Computed values

PBEsol gives the molybdenum tin sulfide MoSn3S8 (R-3m) (remark: doubtful: differences from other cells or methods may come from unequal k-meshes, smearings or other settings) a net spin moment of 0.11 Bohr magnetons per atom.

LDA predicts that MnNiP (P-62m) (+3% biaxial strain in the (0001) plane, other dimensions held) has a theoretical energy band gap of 0.00 eV.

PBEsol gives the hafnium tin oxide Hf2SnO6 (P-3m1) (P = 7.5 GPa) a lowest zone-center optical phonon frequency (negative if imaginary) of 93.68 1/cm.

SCAN predicts that the tungsten vanadium carbide WVC2 (Pmm2) (remark: doubtful: it includes the strain energy of another functional's geometry) has a ΔH_f of -0.10 eV per atom.

r2SCAN gives ThCoGa4 (Cmcm) (-4.5% uniaxial strain along [001]) a V/N of 17.4 Å³ per atom.

PBEsol predicts that the aluminum gallium zinc oxide AlGaZnO4 (R3m) has a V/N of 10.3 Å³ per atom.

PET-MAD-S 1.6 (machine-learned potential) gives V2Se8I (I422) a c44 of 2.36 GPa.

PBEsol gives the praseodymium nitride PrN (Fm-3m) (+0.5% (001) biaxial strain) a DOS within ~0.2 eV of E_F of 3.421 states/eV per atom, an average Fermi velocity of 0.611 10⁵ m/s, a degree of spin polarisation around E_F of 93.51 %, a largest on-site spin moment of 1.687 μ_B, a total energy per atom referenced to zero strain of 0.545 meV/atom and a mean biaxial stress (tension positive) of 1.412 GPa.

PBE gives the scandium gold titanium oxide ScAuTi2O6 (I-42m) a ΔH_f of -2.39 eV per atom.

PBEsol gives InSbNi2O6 (R3) (-1% biaxial strain in the (0001) plane) a lattice parameter along the a axis of 5.151 Å, a cell length c of 14.14 Å, a calculated density of 6.901 g/cm3, a ⟨d_NN⟩ of 2.009 Å, a shortest center-to-vertex distance in the O coordination polyhedron of 1.994 Å and a longest center-to-vertex distance in the O coordination polyhedron of 2.260 Å. Measurements on unstrained InSbNi2O6 (trigonal corundum-related Ni3TeO6 type, R3) find a = 5.217, c = 14.017 Å (295 K, hexagonal setting, X-ray powder diffraction).

rev-vdW-DF2 predicts that TiSiTe2 (Pmm2) (remark: doubtful) has an average Fermi velocity of 2.174 10⁵ m/s.

PBE+U predicts that Gd2FeGa8 intermetallic (P4/mmm) has a largest on-site spin moment of 6.920 μ_B.

PBEsol gives the palladium platinum nickel silicide PdPt3Ni4Si8 (Pm) a shortest center-to-vertex distance in the Si coordination polyhedron of 2.261 Å and a longest center-to-vertex distance in the Si coordination polyhedron of 2.837 Å.

EAM (force field) predicts that A15 Zr3Au has a V/N of 23.0 Å³ per atom. When it is measured, the volume is 20.64 Å³/atom (diffraction).

PBEsol predicts that ordered NiSi0.25Ge0.75 (Pm) has a V/N of 12.8 Å³ per atom.

GW (G0W0@LDA) gives portlandite CaH2O2 ((0001) in-plane biaxial strain of +1.5%, no out-of-plane cell relaxation) a theoretical energy band gap of 6.82 eV.